Computed values

When LiNbO3 [R3m] is calculated with GW (G0W0 from LDA), the calculated direct gap Eg,dir is 5.521 eV. Experimentally, LiNbO3 (R3c) has a smallest direct gap of 4.12 eV (optical absorption).
We ran PBE0@PBE on InGa3Al2N6 [P3m1, no. 156] and found that its calculated direct gap Eg,dir is 2.840 eV.
When CdZnGe2O6 [R3, no. 146] is calculated with HSE06@PBE, the calculated direct gap Eg,dir is 3.763 eV.
When cubic ZnS is calculated with GGA-PBEsol, the calculated direct gap Eg,dir is 2.095 eV. As measured, ZnS (F-43m) has a band gap of 3.7 eV (295 K, optical transmission).
When a sheet of NbOBrI is calculated with GGA-PBEsol, the calculated direct gap Eg,dir is 0.841 eV.
We ran HSE06@PBE on AgP2SbSe6 [C2, no. 5] and found that its calculated direct gap Eg,dir is 1.729 eV.
When W3MoS8 [P-6m2, no. 187] (biaxially strained by +1.2% in the (0001) plane) is calculated with PBE+D3(BJ), the calculated direct gap Eg,dir is 1.362 eV. Experimentally, Mo0.25W0.75S2 (alloy, P63/mmc) has a band gap of 2.27 eV (1 layer, 300 K, scanning tunnelling spectroscopy).
We ran r²SCAN on Zn6GaAl3O12 [Cm, no. 8] ((001) plane strained biaxially by +2%, remaining dimensions unchanged) and found that its calculated direct gap Eg,dir is 1.899 eV.
We ran mBJ on beta-Si3N4 [P6_3/m, no. 176] (biaxially strained by +1% in the (10-10) plane) and found that its calculated direct gap Eg,dir is 5.712 eV. Measurements on unstrained Si3N4 (Fd-3m) find a band gap of 4.85 eV (powder, soft X-ray emission and absorption).
When InGa2Sb2As [P3m1, no. 156] (external pressure of 6 GPa) is calculated with GGA-PBEsol, the calculated direct gap Eg,dir is 0.274 eV.
When Cd4HgSe5 [Imm2] is calculated with HSE06@PBE, the calculated direct gap Eg,dir is 1.031 eV.
When LaTaO4 [Cmc2_1, no. 36] is calculated with PBE+rVV10L, the calculated direct gap Eg,dir is 3.437 eV.